[LAK] N6SSb4 (#58): computed Eg (direct) = 1.343 eV
[HSE06+D3] tetradymite-type Bi2SeTe2 (#166): computed Eg (direct) = 0.645 eV [experimental value: band gap = 0.3 eV (kawazulite, rhombohedral tetradymite-type, single crystal, 295 K, infrared reflectance with Kramers-Kronig analysis)]
[LDA] Au2HfSSe2 (#12): computed Eg (direct) = 0.517 eV
[CAM-B3LYP] chalcopyrite AgGaTe2, at 1 GPa: computed Eg (direct) = 3.538 eV [experimental value: AgGaTe2 (chalcopyrite, I-42d) at ambient pressure: band gap = 1.32 eV (direct)]
[HSE] AgAlCd2Se4 (#8): computed Eg (direct) = 1.227 eV
[r2SCAN-L] COS (#160), at 4.5 GPa: computed Eg (direct) = 4.514 eV
[HSE] Li5PSe (#123): computed Eg (direct) = 2.848 eV
[r²SCAN] CaN2Zr (#166): computed Eg (direct) = 1.473 eV
[SOGGA11-X] Ga2S4Zn (#164), at 8 GPa: computed Eg (direct) = 3.963 eV
[HSE] antifluorite CMg2, +2% uniaxial strain along [111], other dimensions held: computed Eg (direct) = 2.179 eV, strain energy = 2.872 meV/atom, uniaxial stress (tension positive) = 3.346 GPa
[HSE06+D3(BJ)] Se2Si (#20): computed Eg (direct) = 2.694 eV
[evGW0@r2SCAN] NaBaTiBiO6 (F-43m), +0.5% biaxial strain in the (001) plane: computed Eg (direct) = 2.720 eV
[HSE06+D3(BJ)] C5H3Cl2HgI2Bi (#15): computed Eg (direct) = 2.408 eV
[vdW-DF-cx] C6H12O6Re2S2 (P-1), at 8 GPa (remark: doubtful: the cell isn't fully relaxed): computed Eg (direct) = 1.195 eV
[B3LYP] C2H7N3O2 (P-1), -1.2% biaxial strain in the (010) plane: computed Eg (direct) = 5.492 eV
[HSE] As2In3P (#44), +0.8% biaxial strain in the (001) plane: computed Eg (direct) = 0.600 eV [experimental value: unstrained As2In3P (alloy, F-43m): band gap = 0.7 eV (0 K, transmission edge and photoluminescence)]